First-principles data

| crystal | space group | system | method | remark | volume [Å³/atom] | experiment |
|---|---|---|---|---|---|---|
| tetragonal In1 Mo1 S8 Sn1 Y1 | I-4m2, No. 119 | at p = 3 GPa | vdW-DF2 | - | 26.7 | - |
| cubic Ba2 Mn1 Mo1 O6 | Fm-3m, No. 225 | - | MACE-MPA-0+D3(BJ) (machine-learned potential) | - | 14.2 | volume 13.62 Å³/atom (diffraction) |
| trigonal ordered Hg0.5Zn0.5Te | P3m1, No. 156 | - | Stillinger-Weber (force field) | - | 30.9 | - |
| Cd4MnS5 | R3m | - | WC | - | 24.3 | - |
| tetragonal Ca1 P2 Pd2 | I4/mmm, No. 139 | - | r²SCAN | - | 16.8 | - |
| Lu4IrAuAg2 | R-3m | -3.6% uniaxial strain along [0001] | MACE-MPA-0 (machine-learned potential) | - | 21.0 | - |
| orthorhombic ordered W0.5Mo0.5N | Pmc21, No. 26 | -1.6% isotropic strain within the (010) plane | WC | - | 9.9 | - |
| rhombohedral Sc1 Se2 Tl1 | R-3m, No. 166 | -3.6% uniaxial deformation along [0001] | PBEsol | - | 24.7 | - |
| hexagonal Mo1 S4 Ta1 | P-6m2, No. 187 | +1.5% isotropic strain within the (0001) plane | PBE+D3(BJ) | - | 18.5 | - |
| FeCoPtNi | Pmmm | +1.6% biaxial strain in the (010) plane | PET-OMat-S (machine-learned potential) | - | 12.5 | - |
| rhombohedral Co1 Sb2 Sn1 | R3m, No. 160 | - | PBEsol | - | 27.5 | - |
| tetragonal Ru2 Ta3 | P4/mmm, No. 123 | - | PBEsol | - | 15.9 | - |
| rhombohedral Mg1 O2 Sr1 | R-3m, No. 166 | at p = 4 GPa | AM05 | - | 12.6 | - |
| La2FeAlO6 | P4/mmm | at 20 GPa | PBE | - | 10.3 | - |
| tetragonal strontium titanate | P4/mbm, No. 127 | - | MACE-MPA-0 (machine-learned potential) | - | 12.3 | SrTiO3 (Pm-3m): volume 11.91 Å³/atom (diffraction) |
| MgCd3 | Pm-3m | - | r²SCAN | - | 21.1 | MgCd3 (P63/mmc): volume 21.22 Å³/atom (diffraction) |
| trigonal ordered Mg0.25Cd0.25Zn0.5S | P3m1, No. 156 | -1% isotropic strain within the (0001) plane | PBEsol | - | 21.1 | - |
| monoclinic Fe4 O9 Sc2 | P21/c, No. 14 | - | PBE+U | - | 12.0 | - |
| trigonal Mo1 N2 Zr1 | P-3m1, No. 164 | - | PBEsol | - | 10.9 | - |
| tetragonal ordered PbZr0.5Ti0.5O3 | P4/mmm, No. 123 | - | SevenNet-0 (machine-learned potential) | - | 13.8 | - |
| 3R-cuprous chromite | - | at p = 6 GPa | optB88-vdW | doubtful: the cell isn't fully relaxed | 10.6 | CuCrO2 (R-3m) at ambient pressure: volume 10.91 Å³/atom (diffraction) |
| monoclinic Al1 In2 P3 | Cc, No. 9 | - | PET-OMat-S (machine-learned potential) | - | 24.3 | - |
| cubic Gd1 Ru2 | Fd-3m, No. 227 | +2.4% isotropic strain within the (001) plane | PET-OMat-S (machine-learned potential) | - | 18.2 | - |
| tetragonal barium titanate | - | - | r²SCAN | - | 13.0 | volume 12.86 Å³/atom (diffraction) |